{"formula": "CoRhNi₄Al₈", "sg": "P2/m", "xc": "DFT-r2SCAN", "volume [Å³ per atom]": 13}
{"formula": "C₁₅H₁₀O₂", "sg": "P1̄", "case": "at 3 GPa", "xc": "HSE06+D3", "volume [Å³ per atom]": 8, "measured": "C15H10O2 (P-1) at ambient pressure: volume = 9.78 Å³/atom (296 K, diffraction)"}
{"formula": "FeCoNi₁₄", "sg": "Amm2", "xc": "DFT-r2SCAN", "volume [Å³ per atom]": 11}
{"formula": "Mo3RhPt2", "sg": "P3m1", "xc": "DFT-PBEsol", "volume [Å³ per atom]": 15}